First-principles data

compound	symmetry	system	functional	V/N [Å³ per atom]	measured
CoNiSi	F-43m	-	vdW-DF-cx	13	-
Al₂PBi	R3m	-	PET-OMat-S (machine-learned potential)	27	-
TlAgI₂	P4/mmm	-	GGA-PBEsol	30	TlAgI2 (I4/mcm): volume = 33.30 Å³/atom (diffraction)
Ba5In4S7Te4	Imm2	+2% biaxial strain in the (001) plane	MACE-MPA-0+D3(BJ) (machine-learned potential)	32	unstrained Ba5In4S7Te4 (Imm2): volume = 31.43 Å³/atom (293 K, diffraction)
HfZr2TiO8	P-4m2	-	GGA-PBE	11	-
TaMo₃As₄	P-6m2	-1% strain applied along the [0001] axis	PET-MAD-S 1.6 (machine-learned potential)	16	-
InGaTe2	I222	-	GGA-PBEsol	29	-
GaAlBP₃	P3m1	-	GGA-PBEsol	17	-
delta-TiH2	Fm-3m	-	r²SCAN	7	volume = 7.25 Å³/atom (diffraction)
TiVO₄	P2₁/m	-	MACE-MPA-0+D3(BJ) (machine-learned potential)	17	-
RbLiBa2Cl6	P4/mmm	at 3 GPa	PET-MAD-S 1.6 (machine-learned potential)	38	-
silicon carbide (SiC)	P6₃/mmc	at a pressure of 10 GPa	WC	8	SiC (R3m) at ambient pressure: volume = 10.36 Å³/atom (diffraction)
KNa₂AuO₂	Imm2	-	MACE-MPA-0 (machine-learned potential)	21	KNa2AuO2 (Pnnm): volume = 18.71 Å³/atom (diffraction)
SnCdTe₂	R-3m	-	DFT-LDA	28	-
Mg5S4Te	R3m	-	GGA-PBEsol	24	-
InAl₂As₃	Imm2	-	GGA-PBE	26	-